PBE gives Ti4Ni4GeSi3 (space group Pm, No. 6) (+6.75% shear, axes [010] and [001]) a calculated band gap E_g of 0.00 eV.

As measured, CsBe2BO3F2 (R32) has a volume of 13.58 Å³/atom (293 K, diffraction). SevenNet-l3i5 (machine-learned potential) gives CsBe2BO3F2 (space group R32, No. 155) an average volume per atom of 14.2 Å³ per atom.

When Al0.75Ga0.25N (alloy, wurtzite, P63mc) is measured, the band gap is 5.25 eV (film, 300 K, deep-UV photoluminescence). PBEsol+D3 predicts that gallium aluminum nitride (GaAl3N4) (space group P-43m, No. 215) (at 4 GPa) has a calculated lowest direct band-gap energy E_dir of 3.332 eV.

PBEsol gives Ag2PbGeTe4 (space group Ama2) (-0.8% biaxial strain in the (001) plane) an average volume per atom of 29.5 Å³ per atom.